Computed values

We ran WC on fcc Ru and found that its volume is 13.5 Å³/atom. Experiment gives Ru (P63/mmc) a volume of 13.57 Å³/atom (diffraction).